## CsAuO2 (Cmcm)
r2SCAN results
mean Cs Bader volume: 36.8 Å³
mean Au Bader volume: 22.5 Å³
mean O Bader volume: 15.8 Å³

## SrSiO3 (P212121)
r2SCAN results
dE_g/dP: 82.6 meV/GPa
computed volume deformation potential of the band gap aV: -5.30 eV
computed V(∂Eg^dir/∂V): -6.08 eV
bulk modulus (K): 64.2 GPa
measured: SrSiO3 (Pm-3m): bulk modulus 211 GPa (diamond-anvil cell P-V data)

## SrPdAl4 (Cmcm)
r2SCAN results
unscreened Drude plasma energy: 4.92 eV
minimum unscreened plasma energy over polarizations: 3.53 eV
lowest plasmon energy ħω_pl: 13.80 eV
localised surface plasmon Q factor (−ε1/ε2) for 633 nm light: 0.36
αs (opaque sample): 33 %
visible light transmission (VLT) through a 10 nm film: 21 %

## NbI₂Cl₅ (#107)
r2SCAN+rVV10 results
volume: 34 Å³/atom